Measurements on SiO2 (rutile (stishovite), P42/mnm) find a highest zone-centre phonon of 967 cm⁻¹ (Raman scattering). With GGA-PBEsol, we obtain for fluorite-type SiO2 (remark: without LO-TO splitting) an ω_max(Γ) of 608 1/cm.
Calculations on tetragonal cesium silver magnesium selenide CsAgMgSe2 (space group #115) (on the lattice of CsKMgSe2) with GGA-PBEsol yield a theoretical energy band gap of 0.40 eV.